Calculated properties

At the r²SCANh level, Bi2Ca3 (space group P-3m1) shows a calculated E_gap of 1.51 eV.
At the DD-RSH-CAM with spin-orbit coupling level, SnGaBa3H5 (space group R3m) shows a calculated E_gap of 1.07 eV.
At the HSE06 hybrid DFT level, BiCdO2I (space group C2/m) shows a calculated E_gap of 3.46 eV. Experiment gives BiCdO2I (alloy, I4/mmm) a band gap of 2.52 eV (nanostructure, optical absorption edge).
At the DD-r²SCANH with spin-orbit coupling level, HfTeO3F2 (space group P-1) shows a calculated E_gap of 6.43 eV.
According to HSE06 hybrid DFT, InRe3Se4Br2 (space group C2/m) has a calculated E_gap of 2.02 eV.
At the HSE06 hybrid DFT level, AuNaI2 (space group P-42m) shows a calculated E_gap of 2.08 eV.
According to r²SCANh, Al6Zn4S13 (space group I-43m) has a calculated E_gap of 3.34 eV.
At the GW (G0W0@r²SCAN) level, Sr2Sn (space group Fm-3m) (start: r²SCAN) shows a calculated E_gap of 1.18 eV.